Within r2SCAN, trigonal BiScSbO₆ (P-31c, no. 163) is found to have a field gradient Vzz (O) of 10.6 ×10²¹ V/m², a field gradient's asymmetry (O) of 0.71, a quadrupole coupling size (O) of 6.55 MHz and a highest NQR line (O) of 1.82 MHz.
Within r2SCAN, ScFeC2 (P4/nmm) is found to have a plasma frequency of 2.97 eV, a rms Fermi velocity of 3.57 ×10⁵ m/s, a resistivity times mean free path of 21.9 ×10⁻¹⁶ Ω m², a lowest plasma frequency of 1.66 eV, a highest plasma frequency of 3.44 eV and a resistivity times mean free path along best axis of 16.5 ×10⁻¹⁶ Ω m².
tetragonal Fr₂VCl₆ (I4/mmm, no. 139) was studied in HSE06, where its calculated least direct gap equals 2.42 eV and its calculated band gap with spin-orbit coupling equals 2.41 eV.
Within r2SCAN+U+rVV10, monoclinic C₁₈H₃₀Ni₂O₂₄Zn (C2, no. 5) is found to have a volume of 8.7 Å³/atom.
Within r2SCAN, tetragonal Hf₂WSi₂ (P4/mbm, no. 127) is found to have an interband ε2 (0.5 eV) of 62, an interband ε2 (0.75 eV) of 40, an interband ε2 (1 eV) of 32, an interband ε2 (1.25 eV) of 29, an interband ε2 (1.5 eV) of 30 and an interband ε2 (2 eV) of 20.
BaAgP (I41md) was studied in r2SCAN+rVV10, where its field gradient Vzz (Ba) equals -7.00 ×10²¹ V/m², its field gradient's asymmetry (Ba) equals 0.52, its quadrupole coupling size (Ba) equals 39.9 MHz, its highest NQR line (Ba) equals 20.8 MHz, its field gradient Vzz (Ag) equals 24.7 ×10²¹ V/m² and its field gradient's asymmetry (Ag) equals 0.01.
Within r2SCAN+rVV10, orthorhombic Cs₂Pt₃US₆ (Fmmm, no. 69) is found to have a site moments (U) of 1.83 μB.
orthorhombic Co₆Ge₂Si (Amm2, no. 38) was studied in r2SCAN, where its field gradient Vzz (Ge) equals 10.9 ×10²¹ V/m², its field gradient's asymmetry (Ge) equals 0.53, its quadrupole coupling size (Ge) equals 51.7 MHz, its highest NQR line (Ge) equals 8.41 MHz, its field gradient Vzz (Si) equals 2.92 ×10²¹ V/m² and its field gradient's asymmetry (Si) equals 0.14.
L10 AgAu (P4/mmm) was studied in r2SCAN, where its unscreened plasma energy of free electrons equals 8.74 eV, its least unscreened plasma energy over polarisations equals 8.38 eV, its plasmonic quality −ε1/ε2 at 633 nm equals 6.6, its sunlight absorbed by an opaque piece equals 16 %, its daylight through a 10 nm film equals 63 % and its mean interband ε2 from 800 to 2500 nm equals 7.6. In the lab, Au0.5Ag0.5 (alloy, Fm-3m) shows a plasma energy of 9.02 eV (film, Drude term of a Drude plus two-critical-point model).
Within r2SCAN+U, monoclinic ZnVMoO₄ (C2/c, no. 15) is found to have a hole mass (at 12° from the normal to the bc plane) of 2.0 m_e, a hole mass (along b) of 2.5 m_e and a hole mass (at 12° from c) of 2.6 m_e.
Within r2SCAN, rhombohedral K₂TiMo₃O₁₂ (R-3m, no. 166) is found to have a quadrupole coupling size (Ti) of 5.20 MHz, a highest NQR line (Ti) of 1.11 MHz, a field gradient Vzz (Mo) of -11.6 ×10²¹ V/m², a field gradient's asymmetry (Mo) of 0.37, a quadrupole coupling size (Mo) of 6.18 MHz and a highest NQR line (Mo) of 1.81 MHz.
Within r2SCAN, hexagonal Sc₃Ru₃AlGe₂ (P-62m, no. 189) is found to have a states at the Fermi level of 0.40 per eV per atom.
hexagonal ZrBe₅ (P6/mmm, no. 191) was studied in r2SCAN, where its nearest neighbours (Be–Be) equals 2.17 Å and its nearest neighbours (Zr–Be) equals 2.64 Å.
tetragonal CrRh₆Al (P4/mmm, no. 123) was studied in r2SCAN, where its bulk modulus equals 238 GPa.
Within r2SCAN, cubic CuSn₄S₈ (F-43m, no. 216) is found to have an elastic constant (C11) of 78.4 GPa, an elastic constant (C12) of 47.6 GPa and an elastic constant (C44) of 38.2 GPa.
Within r2SCAN+rVV10, NpH3F9 (Cc) is found to have a volume of 14.1 Å³/atom.
monoclinic Hf₂Zr₃Rh₂ (C2/m, no. 12) was studied in r2SCAN, where its width of hyperbolic range equals 0.00 eV and its mean interband ε2 from 800 to 2500 nm equals 44.
monoclinic Cu₂ZrTeS₂ (C2/m, no. 12) was studied in r2SCAN, where its formation energy equals -0.86 eV/atom.
Within r2SCAN, orthorhombic TiVPd₄ (Pmmm, no. 47) is found to have a plasma frequency of 3.19 eV, a rms Fermi velocity of 2.59 ×10⁵ m/s, a resistivity times mean free path of 15.7 ×10⁻¹⁶ Ω m², a lowest plasma frequency of 2.73 eV, a highest plasma frequency of 3.81 eV and a resistivity times mean free path along best axis of 14.2 ×10⁻¹⁶ Ω m².
Within r2SCAN, orthorhombic ScCu₆Ga₆ (Immm, no. 71) is found to have a states at the Fermi level of 0.23 per eV per atom.
Within r2SCAN, MnPdPtIn (I-4m2) is found to have a magnetic moment of 0.00 μB/atom.
La3Ni8Au (R3m) was studied in r2SCAN, where its electrons per atom (filled shells, La 5d) equals 2.6, its band centre from the Fermi level (filled shells, La 5d) equals -2.86 eV, its electrons per atom (filled shells, La 4f) equals 0.3, its band centre from the Fermi level (filled shells, La 4f) equals -1.85 eV, its electrons per atom (filled shells, Ni 3d) equals 8.9 and its band centre from the Fermi level (filled shells, Ni 3d) equals -1.70 eV.
Within r2SCAN+rVV10, SrCaPu2Te4 (P2/m) is found to have a nearest neighbours (Pu–Te) of 3.17 Å, a nearest neighbours (Ca–Te) of 3.20 Å and a nearest neighbours (Sr–Te) of 3.25 Å.
Within r2SCAN, hexagonal V₄SnC₂As (P-6m2, no. 187) is found to have a field gradient Vzz (Sn) of -27.5 ×10²¹ V/m², a field gradient's asymmetry (Sn) of 0.00, a field gradient Vzz (C) of 0.27 ×10²¹ V/m², a field gradient's asymmetry (C) of 0.00, a field gradient Vzz (As) of -10.3 ×10²¹ V/m² and a field gradient's asymmetry (As) of 0.00.